Calculated properties

WMo2 (Fmmm), +1.2% shear strain between [100] and [001] by revPBE -> electronic density of states near the Fermi level (within about 0.2 eV) 0.582 states/eV per atom, ⟨vF⟩ 7.006 10⁵ m/s, strain-induced change in total energy 0.856 meV per atom, shearing stress 1.404 GPa
tetragonal ordered Ga0.5Al0.5P (#115), under biaxial strain of -2.4% in the (100) plane by PBEsol (remark: without LO-TO splitting) -> highest optical phonon frequency at Γ 458 1/cm
monoclinic BaNaP6 (#8), sheared by +2.25% between the [001] and [010] axes by PBE -> calculated band-gap energy 0.00 eV
hexagonal aluminum nitride (#194), under 1.5 GPa by LDA -> V/N 13.8 Å3/atom; vs experiment: AlN (P63mc) at ambient pressure: volume = 10.43 Å³/atom (diffraction)